First-principles data

crystal & space group & system & method & remark & result & observed \\
\hline
4H hexagonal Ag & - & - & r²SCAN & - & density 10.35 g/cm³; energy above competing phases 3 meV/atom; cohesive energy 2.87 eV/atom; states at Fermi level 0.26 per eV per atom & Ag (Fm-3m): cohesive energy 2.95 eV per atom (0 K); Ag (cubic close-packed, Fm-3m): density 10.5 g/cm³ \\
rhombohedral FGdO & - & - & r²SCAN, with faces that a learned potential relaxed and DFT didn't & - & formation energy of a 5 nm particle, from slabs that a learned potential relaxed and DFT didn't -4.012 eV per atom & - \\
monoclinic BiIrO$_6$W & P2$_1$/c & Nb-on-W substitution (Nb$_{\mathrm{W}}$) & r²SCAN, against HSE06's band edges & - & defect's acceptor level, above the valence-band top 0.13 eV; defect's deepest level, from the nearer band edge 0.13 eV & - \\
hexagonal Ca$_2$CuMg$_2$P$_3$ & P$\bar{6}$m2 & - & r²SCAN+rVV10 & - & theoretical least direct gap 1.14 eV & - \\
AlOCl & Pmmn & - & optB86b-vdW & - & volume 15.0 Å³/atom & volume 16.71 Å³/atom (diffraction) \\
Si with 41% Ge, doped with 10^20 cm⁻³ Ga, grown at 500 °C & - & - & VASP (PBEsol) & an upper limit & log10 of the compensating charge per cm³ 12 & - \\
monoclinic F$_6$Rb$_3$Y & P2$_1$/c & - & r²SCAN & - & magnetic moment 0.00 μB/atom & - \\
Si(NH)–NH–Si dimer terminated with fluorine at both ends under +0.5% strain & - & - & r²SCAN ΔSCF with a full core hole & - & Si 2p shift of the right atom 1.68 eV & - \\
platinum (111) & - & - & our DFT code (PBE) & - & lowest exchange energy with the second layer 0.00 eV; height of OH above the scaling line 0.33 eV; overpotential of oxygen reduction 0.735 V; overpotential of hydrogen evolution 0.32 V & - \\
tetragonal ClNaO$_4$Te$_2$ & P4/mmm & - & r²SCAN+rVV10 & - & volume 14.8 Å³/atom & - \\
orthorhombic AuSc$_2$ & Pnma & - & r²SCAN & - & density 7.47 g/cm³; cohesive energy 4.54 eV/atom; states at Fermi level 0.57 per eV per atom & - \\
ThSiTe & I4/mmm & - & r²SCAN+rVV10 & - & density 8.08 g/cm³; energy above competing phases 30 meV/atom; cohesive energy 5.58 eV/atom; states at Fermi level 0.20 per eV per atom & ThSiTe (tetragonal, P4/nmm): density 7.97 g/cm³ (powder, directly measured) \\